DFT results

Mn3Al2Si3O12 (Ia-3d) by r2SCAN+D4 -> modulus of elasticity in shear (isotropic) 95.4 GPa, effective isotropic Young modulus Y 244 GPa, Poisson coefficient ν in the isotropic approximation 0.277, elastic stiffness constant C$_{11}$ 314 GPa, elastic stiffness constant C$_{12}$ 116 GPa, elastic stiffness constant C$_{13}$ 116 GPa; vs experiment: shear modulus = 93.35 GPa (garnet, single crystal, 298 K, Hill average of single-crystal constants, resonance), Poisson's ratio = 0.274 (garnet, 298 K, Hill average from single-crystal constants, resonance), C11 = 310 GPa (295 K, Brillouin scattering), C12 = 114 GPa (295 K, Brillouin scattering)
WB4 (P63/mmc) by optB86b-vdW -> modulus of elasticity in shear (isotropic) 209 GPa, effective isotropic Young modulus Y 508 GPa, Poisson coefficient ν in the isotropic approximation 0.214, elastic stiffness constant C$_{11}$ 555 GPa, elastic stiffness constant C$_{12}$ 122 GPa, elastic stiffness constant C$_{13}$ 104 GPa
triclinic CuWO$_{4}$ by revPBE (remark: it relaxed far from the starting structure) -> modulus of elasticity in shear (isotropic) 28.2 GPa, effective isotropic Young modulus Y 72.0 GPa, Poisson coefficient ν in the isotropic approximation 0.275, elastic stiffness constant C$_{11}$ 115 GPa, elastic stiffness constant C$_{12}$ 71.9 GPa, elastic stiffness constant C$_{13}$ 67.8 GPa
half-Heusler HfCoSb (F-43m) by PBE0 -> modulus of elasticity in shear (isotropic) 96.0 GPa, effective isotropic Young modulus Y 240 GPa, Poisson coefficient ν in the isotropic approximation 0.249, elastic stiffness constant C$_{11}$ 313 GPa, elastic stiffness constant C$_{12}$ 81.9 GPa, elastic stiffness constant C$_{13}$ 81.9 GPa; vs experiment: Young's modulus = 192 GPa (sound velocities)
cubic perovskite SrTiO$_{3}$ by r2SCAN -> modulus of elasticity in shear (isotropic) 122 GPa, effective isotropic Young modulus Y 302 GPa, Poisson coefficient ν in the isotropic approximation 0.234, elastic stiffness constant C$_{11}$ 353 GPa, elastic stiffness constant C$_{12}$ 108 GPa, elastic stiffness constant C$_{13}$ 108 GPa; vs experiment: shear modulus = 116.8 GPa, Young's modulus = 267 GPa, Poisson's ratio = 0.232 (bulk), C11 = 322 GPa (cubic perovskite, resonant ultrasound spectroscopy), C12 = 102.7 GPa (single crystal, 300 K)
CuCrO2 (R-3m) by r2SCAN+rVV10 -> modulus of elasticity in shear (isotropic) 59.1 GPa, effective isotropic Young modulus Y 160 GPa, Poisson coefficient ν in the isotropic approximation 0.349, elastic stiffness constant C$_{11}$ 238 GPa, elastic stiffness constant C$_{12}$ 85.0 GPa, elastic stiffness constant C$_{13}$ 145 GPa; vs experiment: C11 = 242 GPa (experimental value quoted from Aktas et al.)
Nb$_{4}$AlC$_{3}$ (P6$_{3}$/mmc) by HSEsol -> modulus of elasticity in shear (isotropic) 169 GPa, effective isotropic Young modulus Y 413 GPa, Poisson coefficient ν in the isotropic approximation 0.220, elastic stiffness constant C$_{11}$ 487 GPa, elastic stiffness constant C$_{12}$ 140 GPa, elastic stiffness constant C$_{13}$ 148 GPa; vs experiment: shear modulus = 127 GPa (413 MAX phase), Young's modulus = 306 GPa, Poisson's ratio = 0.2 (413 MAX phase)
Be (P63/mmc) by optB88-vdW -> modulus of elasticity in shear (isotropic) 155 GPa, effective isotropic Young modulus Y 327 GPa, Poisson coefficient ν in the isotropic approximation 0.0508, elastic stiffness constant C$_{11}$ 302 GPa, elastic stiffness constant C$_{12}$ 23.6 GPa, elastic stiffness constant C$_{13}$ 17.0 GPa; vs experiment: shear modulus = 150 GPa (polycrystal), Young's modulus = 290 GPa (hcp, 298 K), Poisson's ratio = 0.08 (I-70A commercial grade), C11 = 288.8 GPa (hexagonal, single crystal), C12 = 26.7 GPa (hcp, single crystal), C13 = 14 GPa (single crystal, 300 K)
CaSnSiO$_{5}$ (C2/c) by RPBE -> modulus of elasticity in shear (isotropic) 53.6 GPa, effective isotropic Young modulus Y 136 GPa, Poisson coefficient ν in the isotropic approximation 0.272, elastic stiffness constant C$_{11}$ 131 GPa, elastic stiffness constant C$_{12}$ 61.1 GPa, elastic stiffness constant C$_{13}$ 50.5 GPa
layered LiCoO2 (R-3m) by RPBE -> modulus of elasticity in shear (isotropic) 77.6 GPa, effective isotropic Young modulus Y 196 GPa, Poisson coefficient ν in the isotropic approximation 0.261, elastic stiffness constant C$_{11}$ 324 GPa, elastic stiffness constant C$_{12}$ 91.2 GPa, elastic stiffness constant C$_{13}$ 56.6 GPa; vs experiment: shear modulus = 80 GPa (pulse-echo ultrasound), Young's modulus = 191 GPa (nanoindentation), Poisson's ratio = 0.24 (pulse-echo ultrasound)
filled skutterudite CeOs$_{4}$P$_{12}$ by r2SCAN+D3 -> modulus of elasticity in shear (isotropic) 134 GPa, effective isotropic Young modulus Y 327 GPa, Poisson coefficient ν in the isotropic approximation 0.220, elastic stiffness constant C$_{11}$ 378 GPa, elastic stiffness constant C$_{12}$ 103 GPa, elastic stiffness constant C$_{13}$ 103 GPa
Cu$_{3}$SbSe$_{4}$ (I$\bar{4}$2m) by OFR2 -> modulus of elasticity in shear (isotropic) 21.9 GPa, effective isotropic Young modulus Y 59.3 GPa, Poisson coefficient ν in the isotropic approximation 0.355, elastic stiffness constant C$_{11}$ 88.7 GPa, elastic stiffness constant C$_{12}$ 60.3 GPa, elastic stiffness constant C$_{13}$ 58.2 GPa; vs experiment: shear modulus = 19 GPa (298 K), Young's modulus = 53 GPa (298 K), Poisson's ratio = 0.3 (polycrystal, 96.6% dense, 295 K, from measured sound velocities)
PbBrF (P4/nmm) by PBEsol -> modulus of elasticity in shear (isotropic) 18.5 GPa, effective isotropic Young modulus Y 49.1 GPa, Poisson coefficient ν in the isotropic approximation 0.324, elastic stiffness constant C$_{11}$ 79.7 GPa, elastic stiffness constant C$_{12}$ 43.4 GPa, elastic stiffness constant C$_{13}$ 38.4 GPa
tetragonal LiLuF$_{4}$ by BEEF-vdW -> modulus of elasticity in shear (isotropic) 35.2 GPa, effective isotropic Young modulus Y 92.0 GPa, Poisson coefficient ν in the isotropic approximation 0.306, elastic stiffness constant C$_{11}$ 126 GPa, elastic stiffness constant C$_{12}$ 48.9 GPa, elastic stiffness constant C$_{13}$ 54.4 GPa
rocksalt EuSe by HSEsol -> modulus of elasticity in shear (isotropic) 33.1 GPa, effective isotropic Young modulus Y 80.7 GPa, Poisson coefficient ν in the isotropic approximation 0.218, elastic stiffness constant C$_{11}$ 120 GPa, elastic stiffness constant C$_{12}$ 11.6 GPa, elastic stiffness constant C$_{13}$ 11.6 GPa; vs experiment: C11 = 116 GPa (cubic, 77 K), C12 = 12 GPa (cubic, 77 K)
β-brass (CuZn) (Pm$\bar{3}$m) by rVV10 -> modulus of elasticity in shear (isotropic) 31.5 GPa, effective isotropic Young modulus Y 86.6 GPa, Poisson coefficient ν in the isotropic approximation 0.373, elastic stiffness constant C$_{11}$ 121 GPa, elastic stiffness constant C$_{12}$ 110 GPa, elastic stiffness constant C$_{13}$ 110 GPa; vs experiment: shear modulus = 36.9 GPa (298 K, Hill average of single-crystal elastic constants, ultrasonic), Poisson's ratio = 0.356 (298 K, adiabatic, Hill average of single-crystal elastic constants, ultrasonic), C11 = 127.9 GPa (beta-brass, single crystal, 298 K, ultrasonic pulsing), C12 = 109.7 GPa (experiment); CuZn (bcc): Young's modulus = 98.067 GPa (polycrystal)
YAP (YAlO$_{3}$) by r2SCAN -> modulus of elasticity in shear (isotropic) 126 GPa, effective isotropic Young modulus Y 316 GPa, Poisson coefficient ν in the isotropic approximation 0.250, elastic stiffness constant C$_{11}$ 319 GPa, elastic stiffness constant C$_{13}$ 132 GPa, elastic stiffness constant C$_{33}$ 390 GPa
hexagonal HoMnO$_{3}$ (P6$_{3}$cm) by revPBE+D3 -> modulus of elasticity in shear (isotropic) 71.5 GPa, effective isotropic Young modulus Y 186 GPa, Poisson coefficient ν in the isotropic approximation 0.303, elastic stiffness constant C$_{11}$ 213 GPa, elastic stiffness constant C$_{12}$ 107 GPa, elastic stiffness constant C$_{13}$ 122 GPa
chalcopyrite CuAlS$_{2}$ by r2SCAN -> modulus of elasticity in shear (isotropic) 38.3 GPa, effective isotropic Young modulus Y 100 GPa, Poisson coefficient ν in the isotropic approximation 0.311, elastic stiffness constant C$_{11}$ 118 GPa, elastic stiffness constant C$_{12}$ 69.9 GPa, elastic stiffness constant C$_{13}$ 73.7 GPa
Mn$_{3}$O$_{4}$ (I4$_{1}$/amd) by LAK -> modulus of elasticity in shear (isotropic) 54.6 GPa, effective isotropic Young modulus Y 145 GPa, Poisson coefficient ν in the isotropic approximation 0.327, elastic stiffness constant C$_{11}$ 280 GPa, elastic stiffness constant C$_{12}$ 85.1 GPa, elastic stiffness constant C$_{13}$ 101 GPa
ferroselite (FeSe$_{2}$) by r2SCAN+rVV10 -> modulus of elasticity in shear (isotropic) 105 GPa, effective isotropic Young modulus Y 248 GPa, Poisson coefficient ν in the isotropic approximation 0.183, elastic stiffness constant C$_{11}$ 254 GPa, elastic stiffness constant C$_{12}$ 44.9 GPa, elastic stiffness constant C$_{13}$ 86.6 GPa
Bi$_{4}$Ge$_{3}$O$_{12}$ (I$\bar{4}$3d) by optB88-vdW -> modulus of elasticity in shear (isotropic) 42.4 GPa, effective isotropic Young modulus Y 102 GPa, Poisson coefficient ν in the isotropic approximation 0.205, elastic stiffness constant C$_{11}$ 119 GPa, elastic stiffness constant C$_{12}$ 27.2 GPa, elastic stiffness constant C$_{13}$ 27.2 GPa; vs experiment: C11 = 115.8 GPa (single crystal, 298 K), C12 = 27 GPa (single crystal, 298 K)
fluorite-type SrCl$_{2}$ by r2SCAN -> modulus of elasticity in shear (isotropic) 15.1 GPa, effective isotropic Young modulus Y 40.0 GPa, Poisson coefficient ν in the isotropic approximation 0.323, elastic stiffness constant C$_{11}$ 74.0 GPa, elastic stiffness constant C$_{12}$ 19.4 GPa, elastic stiffness constant C$_{13}$ 19.4 GPa; vs experiment: shear modulus = 14.41 GPa (fluorite, 298 K, Hill average of single-crystal constants, Brillouin scattering elastic constants), Poisson's ratio = 0.327 (fluorite, 298 K, Hill average of single-crystal constants, Brillouin scattering elastic constants), C11 = 70.2 GPa, C12 = 16.4 GPa (195 K, ultrasonic pulse echo)
BaFeSi$_{4}$O$_{10}$ (P4/ncc) by MS2 -> modulus of elasticity in shear (isotropic) 26.7 GPa, effective isotropic Young modulus Y 72.6 GPa, Poisson coefficient ν in the isotropic approximation 0.361, elastic stiffness constant C$_{11}$ 158 GPa, elastic stiffness constant C$_{12}$ 93.0 GPa, elastic stiffness constant C$_{13}$ 58.6 GPa